- SnAl2ZnO6 (No. 12): r²SCAN+rVV10 V/N 10.3 Å³/atom
- Co3Si (No. 63): DFT (r2SCAN) V/N 10.5 Å³/atom
- MoTiN2 (No. 194): DFT (r2SCAN) V/N 9.7 Å³/atom
- La3Si3Sb (No. 63): DFT (r2SCAN) V/N 27.3 Å³/atom
- TiCrO4 (No. 65): DFT (r2SCAN) V/N 10.0 Å³/atom
- W2Ge (No. 129): DFT (r2SCAN) V/N 15.4 Å³/atom
- IrZnCa2O6 (No. 14): DFT (r2SCAN) V/N 11.5 Å³/atom
- Au2SbO3 (No. 12): r²SCAN+rVV10 V/N 14.7 Å³/atom
- In4FeSi5 (No. 156): DFT (r2SCAN) V/N 21.1 Å³/atom
- BiVO4 (bismuth vanadate) (No. 160): DFT (r2SCAN) V/N 15.4 Å³/atom [experimental value: BiVO4 (Pbcn): volume = 13.44 Å³/atom (diffraction)]
- GeSi2N4 (No. 176): DFT (r2SCAN) V/N 11.0 Å³/atom
- Ti2GaSiN5 (No. 2): DFT (r2SCAN) V/N 10.5 Å³/atom
- Sn2WV (No. 164): DFT (r2SCAN) V/N 24.1 Å³/atom
- GaFe2ThC (No. 63): DFT (r2SCAN) V/N 15.5 Å³/atom
- NbSc3N4 (No. 194): DFT (r2SCAN) V/N 11.2 Å³/atom
- orthorhombic cobalt monophosphide: DFT (r2SCAN) V/N 11.3 Å³/atom [experimental value: volume = 11.66 Å³/atom (diffraction)]